Calculated properties

GGA-PBE gives SiIn in Fm-3m a crystal density of 5.291 g/cc, a ⟨d<sub>NN</sub>⟩ of 2.820 angstrom, a unit-cell parameter a of 5.640 angstrom and a shortest In–X distance (X any atom) of 2.820 angstrom.
HSE06@PBE predicts that trigonal lutetium trifluoride in P-3m1, trigonal (uniaxial strain ε = -1.2% along [0001]) has a calculated bandgap energy of 9.91 eV.
GGA-PBE predicts that rhombohedral TaVCSi in R3m, rhombohedral has an E<sub>form</sub> of -0.41 eV per atom.
PBE+U gives monoclinic TlCoVO<sub>4</sub> in Cm, monoclinic a mean atomic volume of 12.6 Å³/atom.
LDA predicts that AlB5As6 in Amm2 has an effective mass of electrons of 0.14 m_0.
GGA-PBE gives ScAlAs2 in P3m1 an elastic stiffness c33 of 91.70 GPa, an elastic stiffness c44 of 9.26 GPa, a ν<sub>H</sub> of 0.382, a speed of sound (longitudinal, polycrystalline) of 4.717 km s⁻¹, a polycrystalline shear wave velocity of 2.059 km s⁻¹ and a Θ<sub>D</sub> (elastic) of 232.9 K.
When CsPbI2Br (P21/m) is measured, the volume is 48.16 Å³/atom (295 K, diffraction). SCAN predicts that CsPbI2Br perovskite in P4/mmm has a mean atomic volume of 47.2 Å³/atom.
As measured, GaSe (P63/mmc) has a band gap of 2.01 eV (295 K, photoluminescence peak). GW (G0W0 from PBEsol) predicts that β-gallium(II) selenide in P6<sub>3</sub>/mmc, hexagonal has a calculated bandgap energy of 1.69 eV.
GGA-PBE predicts that a free-standing 2D crystal of GeBi<sub>2</sub>Te<sub>4</sub> (-0.8% in-plane uniaxial strain perpendicular to the shortest lattice vector) has a ΔE vs. the undeformed cell of 0.439 meV atom⁻¹ and a 2D uniaxial stress σ (positive in tension) of -0.622 N/m.
LDA gives hexagonal HfCrAlC in P6<sub>3</sub>mc, hexagonal a N(E) within ~0.2 eV of E<sub>F</sub> of 0.683 states/eV per atom and a largest local spin magnetic moment μ<sub>spin</sub> of 0.000 Bohr magnetons.
GFN1-xTB (tight binding) gives monoclinic ordered Si<sub>0.5</sub>Ge<sub>0.125</sub>Sn<sub>0.375</sub> in Cm, monoclinic a lowest zone-center optical phonon frequency (negative if imaginary) of -35.42 cm-1.
GGA-PBE predicts that Ga8As5Sb3 in Cm (+1% uniaxial strain along [001]) has a unit-cell parameter a of 13.88 angstrom, a b-axis length of 4.185 angstrom, a unit-cell parameter c of 14.67 angstrom, a crystal density of 5.139 g/cc, a ⟨d<sub>NN</sub>⟩ of 2.527 angstrom and a shortest As–neighbor distance in the first coordination shell of 2.474 angstrom.